Simulation summary

Formula & Space group & Functional & Average volume per atom [Å³ per atom] & lab value \\
\hline
Cs2HgO2 & I4/mmm & r2SCAN+rVV10 & 27.4 & volume = 27.46 Å³/atom (diffraction) \\
Th3N2Te2F2 & P-3m1 & DFT (r2SCAN) & 22.8 & - \\